Calculated properties

With PET-MAD-S 1.6 (machine-learned potential), we obtain for Li2O (space group P4_2/mnm, no. 136) (ε_[100] = -1.5%, uniaxial) a volume of 9.3 Å³ per atom. In the lab, unstrained Li2O (Fm-3m) shows a volume of 8.19 Å³/atom (diffraction).
With PET-OMat-S (machine-learned potential), we obtain for TiIrRhAl6 (space group P4mm, no. 99) a volume of 17.9 Å³ per atom.
Calculations on K2TaNbO6 (space group Imm2, no. 44) (+1% biaxial strain parallel to (010)) with DFT (r2SCAN) yield a volume of 13.0 Å³ per atom.
With hybrid DFT (HSE06), we obtain for Sr2HFCl2 (space group P-4m2, no. 115) a volume of 19.9 Å³ per atom.
With hybrid DFT (HSE06), we obtain for PdCu4 (space group I4/m, no. 87) (ε_[001] = +1.5%, uniaxial) a volume of 12.7 Å³ per atom. In the lab, unstrained PdCu4 (P42/m) shows a volume of 12.44 Å³/atom (diffraction).
Calculations on alpha′-Ag3In with PET-OMAD-S (machine-learned potential) yield a volume of 17.8 Å³ per atom. Experiment gives Ag3In (Pm-3m) a volume of 17.79 Å³/atom (diffraction).
With DFT (LDA), we obtain for Cd2ZnSeSTe (space group Imm2, no. 44) a volume of 26.1 Å³ per atom.
Calculations on Hg2SnGeAs4 (space group I-4, no. 82) with hybrid DFT (HSE06) yield a volume of 26.9 Å³ per atom.